Simulation summary

compound & symmetry & system & functional & remark & result & measured \\
\hline
LiZnF$_3$ & Pnma & - & PBEsol & - & shear modulus (Hill average) 33.81 GPa; Young's modulus (Hill average) 89.12 GPa; Poisson's ratio (Hill average) 0.318; longitudinal speed of sound in a polycrystal 5.504 km/s; transverse speed of sound in a polycrystal 2.845 km/s & - \\
ReSTe & R3m & biaxially strained by +1% in the (0001) plane & rev-vdW-DF2 & - & density of states within about 0.2 eV of the Fermi level 0.812 states/eV per atom; mean Fermi velocity 2.855 10⁵ m/s & - \\
Co2PI & R-3m & - & MACE-MPA-0 (machine-learned potential) & - & elastic constant C44 22.43 GPa; Poisson's ratio (Hill average) 0.307; longitudinal speed of sound in a polycrystal 4.341 km/s; transverse speed of sound in a polycrystal 2.291 km/s; elastic Debye temperature 301.1 K & - \\
Na2Ti2Sb2O & I4/mmm & - & r2SCAN & - & density of states within about 0.2 eV of the Fermi level 0.323 states/eV per atom; spin polarisation near the Fermi level 34.25 %; largest spin moment on one atom 0.677 μB & - \\
Ta$_2$O$_5$ & I4/mmm & at p = 5 GPa & MACE-MPA-0 (machine-learned potential) & - & volume 18.3 Å³/atom & Ta2O5 (Pmmm) at ambient pressure: volume 12.73 Å³/atom (diffraction) \\
magnetite (Fe$_3$O$_4$) & Fd$\bar{3}$m & - & PBEsol & - & density of states within about 0.4 eV of the Fermi level 0.497 states/eV per atom; spin polarisation near the Fermi level -65.25 %; largest spin moment on one atom 3.480 μB & ordered moment 4 μB (powder, for Fe, 298 K, A (tetrahedral) site, room temperature uncertain) \\
ScAlO$_3$ & R32 & uniaxially strained by +1.2% along [0001] & PBE & - & mean transverse strain -0.272 % & - \\
Fe$_3$Ir$_4$Ni$_2$Si$_3$ & P$\bar{3}$m1 & - & MACE-MPA-0 (machine-learned potential) & without LO-TO splitting & top optical phonon 359 cm-1 & - \\
beta-Sn$_3$N$_4$ & P6$_3$/m & - & MACE-MPA-0+D3(BJ) (machine-learned potential) & - & shear modulus (Hill average) 36.13 GPa; Young's modulus (Hill average) 99.78 GPa; elastic constant C11 189.1 GPa; elastic constant C12 113.8 GPa; elastic constant C13 103.9 GPa; elastic constant C33 237.8 GPa & Sn3N4 (γ, spinel, Fd-3m): shear modulus 64 GPa (nanoindentation) \\
SrLi & Pm$\bar{3}$m & - & PBEsol & without LO-TO splitting & top optical phonon 232 cm-1 & - \\
WMoN$_2$ & Pmm2 & uniaxially strained by -1% along [100] & revTPSS & doubtful: the average over energy may be far from the value at the Fermi level itself, and can even change the other way & density of states within about 0.2 eV of the Fermi level 0.519 states/eV per atom & - \\
CuAu-ordered AlGaAs2 & P-4m2 & - & PBE0@PBE & - & calculated smallest direct gap 2.465 eV & - \\